First-principles data

formula, symmetry, system, theory, remark, result, experiment
hafnium oxysulfide (HfOS), "P213, #198", -, DFT (PBEsol), without LO-TO splitting, highest phonon wavenumber at q = 0 (without LO–TO splitting) 606 1/cm, -
GeSiN2O, Cm, +0.5% uniaxial strain along [100], DFT (PBEsol), -, calculated Eg (direct) 3.431 eV, -
WHfCAl, R3m, -, optB86b-vdW, doubtful: it includes the strain energy of another functional's geometry, formation energy per atom -0.3 eV per atom, -
CsCl-type CeMg, -, -, PET-OMat-S (machine-learned potential), -, V/N 28 Å^3/atom, volume 29.61 Å³/atom (diffraction)
CoFeB, "Ima2, #46", under biaxial strain of -0.8% in the (001) plane, DFT (PBEsol), -, unit cell dimension a 4.114 Å; unit cell dimension b 4.936 Å; c-axis length 5.003 Å; crystal density 8.211 g/cm3; ⟨dNN⟩ 2.098 Å; smallest first-neighbour distance of boron 2.057 Å, -
In4P3Cl3, P-1, -1% biaxial strain in the (001) plane, PBE+D3(BJ), -, DOS near EF (about ±0.2 eV) 0.340 states/eV per atom; E(ε) − E(0) 1.119 meV atom⁻¹; mean in-plane normal stress in the tension-positive convention -0.720 GPa, -
Pb2ZrTiO6, I4mm, +1.5% biaxial strain in the (001) plane, WC, -, calculated bandgap 2.2 eV, -
Sr3HfTiO7, "I4mm, #107", under biaxial strain of +2% in the (110) plane, DFT (PBEsol), -, V/N 14 Å^3/atom, -
Cs3ZnCl5, I4/mcm, -, DFT (PBE), -, calculated bandgap 4.7 eV, -
Sc3InGaN5, "I4mm, #107", +0.5% strain applied along the [001] axis, DFT (PBE), -, V/N 12 Å^3/atom, -
Ni2NCl, P3m1, -, AM05, -, calculated bandgap 0.0 eV, -
GaSb, R-3m, at 2 GPa, HSE06 hybrid DFT, -, calculated bandgap 0.0 eV, "GaSb (phase not stated) at ambient pressure: band gap 0.68 eV (300 K, thermal band gap)"
As2FeGaO6, R3, -, revPBE, doubtful: it includes the strain energy of another functional's geometry, formation energy per atom -1.1 eV per atom, -
SiSn, Cm, +1% biaxial strain in the (001) plane, DFT (PBEsol), -, V/N 27 Å^3/atom, -
CaCo2B2, Fddd, -, DFT (PBE), -, formation energy per atom -0.4 eV per atom, -
CdZnSe2, "P3m1, #156", -, DFT (PBEsol), without LO-TO splitting, highest phonon wavenumber at q = 0 (without LO–TO splitting) 209 1/cm, -
MoVS4, -, sheet, RPBE, -, vacuum work function 5.4 eV, -
titanium ditelluride (TiTe2), "Pa-3, #205", -, r2SCAN meta-GGA, -, DOS near EF (about ±0.4 eV) 0.507 states/eV per atom; spin polarization near the Fermi level 35.56 %; maximum site-projected spin moment 1.392 μ_B, -
CdSbBiS, "P4/nmm, #129", under 3 GPa, r2SCAN meta-GGA, -, unit cell dimension a 4.584 Å; c-axis length 9.428 Å; crystal density 7.966 g/cm3; ⟨dNN⟩ 2.837 Å; avg. NN distance at the Cd site (4 neighbors) 3.003 Å, -
InAl5N3As3, "P3m1, #156", under 8 GPa, PBE+D3(BJ), -, ΔV/V0 -9.023 %, -
WS2, P63/mmc, +2% uniaxial strain along [11-20], PBE+D3(BJ), -, c-axis length 12.11 Å; crystal density 7.772 g/cm3; ⟨dNN⟩ 2.402 Å; smallest first-neighbour distance of sulfur 2.402 Å; distance from S to its farthest first-shell neighbor 2.418 Å; ⟨ε⊥⟩ -0.342 %, "unstrained WS2 (C7, P63/mmc): a = 3.16, c = 12.3 Å; unstrained WS2 (tungstenite, hexagonal, P63/mmc): density 7.5 g/cm³ (283 K)"
Mn3Ni2AgP3, "Amm2, #38", "under biaxial strain of +1.6% in the (001) plane, other dimensions fixed", MACE-MPA-0 (machine-learned potential), -, E(ε) − E(0) 4.025 meV atom⁻¹; mean in-plane normal stress in the tension-positive convention 3.019 GPa, -
aluminum monoselenide (AlSe), -, free-standing 2D crystal, HSE06@PBE, -, CBM depth below vacuum 3.2 eV, -
NiCuIn, "P3m1, #156", -, DFT (PBE), -, V/N 15 Å^3/atom, -
PtCrO2, "C2/m, #12", -, MACE-MPA-0 (machine-learned potential), doubtful, compression modulus 208 GPa, -
SnSi3, "P-3m1, #164", -, PET-OMat-S (machine-learned potential), -, minimum optical phonon frequency ω_min at the Γ point (imaginary modes negative) 48.45 1/cm, -
cubic LaTiO3, Pm-3m, +2.4% biaxial strain in the (001) plane, optB88-vdW, -, DOS near EF (about ±0.2 eV) 0.453 states/eV per atom; mean in-plane normal stress in the tension-positive convention 7.590 GPa, -
AgBiCr2O8, "I-4, #82", strained +3.6% in shear between [100] and [001], DFT (PBE), -, calculated Eg (direct) 1.319 eV, -
Cu2In3, C2/m, at 7.5 GPa, r2SCAN+D3(BJ), -, V/N 17 Å^3/atom, -
Ni3Al4, "C2/m, #12", -1% strain applied along the [010] axis, DFT-LDA, -, DOS near EF (about ±0.2 eV) 0.478 states/eV per atom; E(ε) − E(0) 0.417 meV atom⁻¹; applied uniaxial stress (σ > 0 for tension) -0.919 GPa, -
Mo2Ru3, "R-3m, #166", under biaxial strain of +1% in the (10-10) plane, SevenNet-0 (machine-learned potential), -, E(ε) − E(0) -1.779 meV atom⁻¹; mean in-plane normal stress in the tension-positive convention -0.379 GPa, -
BaAl2HfO6, "P4/mmm, #123", -, optB88-vdW, -, calculated Eg (direct) 2.593 eV, -